DFT results

Ta$_3$W$_2$Nb (Cmm2, no. 35) | r²SCAN+rVV10 | atomic volume: 17 Å³ per atom
La3CAs (Pm-3m), on the lattice of La3CSb | PBEsol+SOC | density of states within about 0.2 eV of the Fermi energy: 0.775 states/eV per atom
Ag$_2$HgGeS$_3$Te (Cm, no. 8) | r²SCAN | mean separation ⟨d⟩ between silver and its 4 closest neighbors: 2.617 Å
TiRuFeAl (I$\bar{4}$m2, no. 119) | r²SCAN | magnetic moment: 0.2 Bohr magnetons per atom
Al6P5As (C222), +1.6% uniaxial strain along [010] | PBEsol+D3(BJ) | calculated minimum direct energy gap: 1.345 eV
LiSrP (P4/nmm, no. 129) | GAM (remark: without LO-TO splitting) | ω$_{max}$(Γ): 379 cm-1
Ta2Au (Fmmm) | HSE06 (remark: without LO-TO splitting) | ω$_{max}$(Γ): 185 cm-1
Na3InP2 (Ibam), -2% biaxial strain in the (001) plane | r²SCAN | calculated band-gap energy: 1.4 eV; vs observed: unstrained Na3InP2 (P21/c): band gap = 1.37 eV (powder, UV-Vis reflectance)
Sn3Te5Se (R3) | LDA | bulk modulus B: 54 GPa
Cd$_2$SSe (I4$_1$/amd, no. 141) | HSE06 | atomic volume: 22 Å³ per atom
Bi$_4$O$_2$S$_2$TeSe (Cm, no. 8) | r²SCAN+D3(BJ) (remark: without LO-TO splitting) | ω$_{max}$(Γ): 544 cm-1
Ti$_3$Ir$_2$NiZn$_3$ (P$\bar{6}$2m, no. 189) | r²SCAN | atomic volume: 14 Å³ per atom